Computed values

vdW-DF2 run on Ra2Rb2O3 (C2/m, monoclinic) finished: atomic volume = 29.1 Å³ per atom
PET-OMat-S (machine-learned potential) run on Cu4YMg (F-43m, cubic) finished: atomic volume = 15.6 Å³ per atom
HSE06 run on RbTlO (R3m) finished: atomic volume = 24.6 Å³ per atom
r2SCAN+D3(BJ) run on TiClI3 (P63mc, hexagonal), pressurized to 3 GPa finished: atomic volume = 33.7 Å³ per atom
r²SCAN run on NiCo3V2 (Cmmm, orthorhombic), pressurized to 5 GPa finished: atomic volume = 10.7 Å³ per atom
LDA run on monoclinic RuP4 finished: atomic volume = 15.0 Å³ per atom; vs expt.: RuP4 (P-1): volume 15.44 Å³/atom (diffraction)
HSE06 run on Zn4CuIr (P4/mmm, tetragonal) finished: atomic volume = 16.9 Å³ per atom
r2SCAN+rVV10 run on powellite (MoCaO4) finished: atomic volume = 12.8 Å³ per atom; vs expt.: volume 12.99 Å³/atom (298 K, diffraction)
PBEsol run on AlGaS2Se (Cm, monoclinic) finished: atomic volume = 22.4 Å³ per atom
PBEsol0 run on Cs2NaRhCl6 (Fm-3m) finished: atomic volume = 26.3 Å³ per atom
HSE06 run on ordered CuAlSe0.5S1.5 (C2, monoclinic) finished: atomic volume = 19.4 Å³ per atom
SG4 run on CoZrSi2 (R-3m, rhombohedral) finished: atomic volume = 14.2 Å³ per atom
r2SCAN+SOC run on PtRhRuMo (Pmmm, orthorhombic) finished: atomic volume = 14.4 Å³ per atom
optPBE-vdW run on AlGaBaSe4 (P4/nbm, tetragonal) finished: atomic volume = 29.9 Å³ per atom
AM05 run on AlLu2Si2 (Immm, orthorhombic) finished: atomic volume = 18.5 Å³ per atom; vs expt.: volume 19.07 Å³/atom (diffraction)
r²SCAN run on TiPtAl (P63/mmc), -1.2% uniaxial strain along [11-20] finished: atomic volume = 15.2 Å³ per atom